DFT results

PBEsol0 gives B₂Ga₂Al₃As₇ in R3m a computed smallest valence-to-conduction band gap at the same k-point of 1.704 eV.
r2SCAN+D3(BJ)-ATM predicts that Sn2OFBr in Cmme has an E_f of -1.59 eV atom⁻¹.
PET-MAD-S 1.6 (machine-learned potential) predicts that BaCaIr₂N₂ in P4̄m2 has a bulk modulus of 114 GPa.
PET-MAD-S 1.6 (machine-learned potential) predicts that Mo₇Ir in Pm3̄ has an E_f of 0.00 eV atom⁻¹.
PBE0-1/3 gives ordered Hg₀.₅Zn₀.₅Se in Cm (under an applied pressure of 4 GPa) a computed electronic band gap of 2.21 eV.
DFT-LDA gives Sn2SiC in P3m1 a cell volume per atom of 20.3 Å^3/atom.
PBEsol+SOC gives MgMnSi in P4/nmm a near-Fermi-level density of states (DOS, window half-width ≈ 0.4 eV) of 0.561 states/eV per atom, a maximum local spin moment of 1.950 μ_B and a maximum on-site orbital magnetic moment (absolute value) of 0.024 μ_B.
HSE06 hybrid DFT gives MgLaCu₂ in Fm3̄m ((111) biaxial strain, ε = +3.6%) a lowest optical phonon frequency at Γ (imaginary shown as negative) of 49.40 cm-1.
PET-MAD-S 1.6 (machine-learned potential) predicts that MgCdZnTe3 in Imm2 has a lowest optical phonon frequency at Γ (imaginary shown as negative) of 38.28 cm-1, a lattice thermal conductivity at 300 K, averaged over x, y and z of 6.642 W/m·K and an orientation-averaged phonon thermal conductivity at 300 K for isotopically pure material of 6.850 W/m·K.
DFT (PBEsol) predicts that MgCu₂SiS₄ in I4̄2m ((001) biaxial strain, ε = +1.5%) has a lowest optical phonon frequency at Γ (imaginary shown as negative) of 82.83 cm-1, a mean electronic dielectric constant ε∞ of 6.959, a long-wavelength index of refraction (isotropic average) of 2.638 and a signed birefringence (nε − nω) of 0.053.
PET-OMat-S (machine-learned potential) predicts that CaTe in F-43m (remark: without LO-TO splitting) has an ω_max(Γ) of 167 cm-1.
HSE06 hybrid DFT predicts that TaPd₄ in I4/m has a computed electronic band gap of 0.00 eV.
OFR2 predicts that Ru has a cell volume per atom of 13.4 Å^3/atom. In experiments on Ru (P63/mmc), the volume is 13.57 Å³/atom (diffraction).
DFT-LDA predicts that A15-type V₃Ge has a near-Fermi-level density of states (DOS, window half-width ≈ 0.4 eV) of 1.307 states/eV per atom.
r2SCAN+rVV10+SOC predicts that AuPd₂Zn in I4/mmm has a near-Fermi-level density of states (DOS, window half-width ≈ 0.2 eV) of 0.263 states/eV per atom and a mean carrier speed at the Fermi energy of 8.731 10⁵ m/s.
r2SCAN meta-GGA predicts that MgCd₄ZnS₆ in P3m1 (remark: without LO-TO splitting) has an ω_max(Γ) of 379 cm-1.
HSE06 hybrid DFT predicts that BaPdZn₂Sn in Imm2 (under an applied pressure of 2 GPa) has a lowest optical phonon frequency at Γ (imaginary shown as negative) of -37.74 cm-1.
r2SCAN meta-GGA gives SrHfO₃ in Cmcm ((001) biaxial strain, ε = +2%) an energy relative to the unstrained structure of 10.58 meV/atom and a mean in-plane stress (negative in compression) of 6.170 GPa.
MACE-MPA-0 (machine-learned potential) predicts that Ta₂Pb in I4/mmm ((110) biaxial strain, ε = -1.2%) has a cell volume per atom of 19.2 Å^3/atom.
HISS+SOC gives La₄Se₃SCl₄ in Pm a CBM effective mass of 0.54 m₀.
DFT (PBEsol) predicts that Co4SiGe in Imma has a cell volume per atom of 11.4 Å^3/atom.
PBEsol+D3(BJ) predicts that Na₂Ga₂STe₃ in P3m1 (remark: doubtful: it includes the strain energy of another functional's geometry) has an E_f of -0.09 eV atom⁻¹.
DFT (PBEsol) gives Ca₄Ni in Pm3̄m a lowest optical phonon frequency at Γ (imaginary shown as negative) of 73.33 cm-1, an electron-phonon interaction constant lambda of 0.121 and an electronic mean free path at T = 300 K of 19.40 nm.
HSE06 hybrid DFT gives BaZrSe₃ in Pm3̄m a computed smallest valence-to-conduction band gap at the same k-point of 1.162 eV.
DFT (PBEsol) predicts that Cd2Be3S3Se2 in R3m has a lowest optical phonon frequency at Γ (imaginary shown as negative) of 31.09 cm-1.
r2SCAN meta-GGA gives Cu3AsS4 in P-43m a computed electronic band gap of 0.00 eV. In experiments on Cu3AsS4 (Pmn21), the band gap is 1.24 eV.
r2SCAN+SOC gives Ta3Nb2Zn in P4/mmm a near-Fermi-level density of states (DOS, window half-width ≈ 0.2 eV) of 0.921 states/eV per atom.
PET-OMAD-S+D3(BJ) (machine-learned potential) predicts that ordered Ga₀.₂Al₀.₈P in I4̄ ((001) biaxial strain, ε = +1.6%) has a cell volume per atom of 20.2 Å^3/atom.
PET-MAD-S 1.6 (machine-learned potential) predicts that Ca2HfZrSbP3 in Pm has an E_f of -1.30 eV atom⁻¹.
MACE-MPA-0 (machine-learned potential) predicts that CdPbS2 in P4/mmm has a cell volume per atom of 24.1 Å^3/atom.
rSCAN gives CaGe2Ir2 in I4/mmm a near-Fermi-level density of states (DOS, window half-width ≈ 0.2 eV) of 0.614 states/eV per atom.
DFT (PBEsol) predicts that Ga₂Al₃As₄Bi in R3m (remark: without LO-TO splitting) has an ω_max(Γ) of 364 cm-1.